Ag2Hf2NbPO10 in C2
functional: optB88-vdW
remark: doubtful: it includes the strain energy of another functional's geometry
ΔH_mix relative to AgHfPO5 (C2/c) and AgHfNbO5 (C2/c): 10.15 meV atom⁻¹

Cu2GaBTe2Se2 in C2
functional: HSE06
calculated energy band gap: 1.68 eV

calcium difluoride in Fm-3m, -1.5% uniaxial strain along [110]
functional: CAM-B3LYP
calculated smallest direct gap: 12.90 eV
expt.: unstrained CaF2 (Fm-3m): smallest direct gap 12.1 eV (far-UV reflectance)

Pt2CuZn in Pmmm
functional: HSE06
polycrystalline shear wave velocity: 2.013 km s⁻¹
θD from elastic constants: 280.2 K